First-principles data

Task: estimate the GGA-PBE result for PtCoNiAl (P4mm) (on the lattice of TiCoNiAl).
Answer: net spin moment 0.38 Bohr magnetons per atom

Task: estimate the GGA-PBEsol result for open-framework Si (Si24) (Cmcm) (+1.5% biaxial strain in the (100) plane).
Answer: volume 22.1 Å³/atom
Experimentally, unstrained Si (Fd-3m) has a volume of 20.02 Å³/atom (diffraction).

Q: What does GGA-PBEsol give for SrCaAl2O6 (P4/mmm) (+1.5% uniaxial strain along [001], other dimensions held)?
A: The calculated VBM–CBM gap is 0.00 eV.

Task: estimate the PET-MAD-S 1.6 (machine-learned potential) result for trigonal indium aluminum nitride (InAl5N6) (P3m1).
Answer: volume 11.2 Å³/atom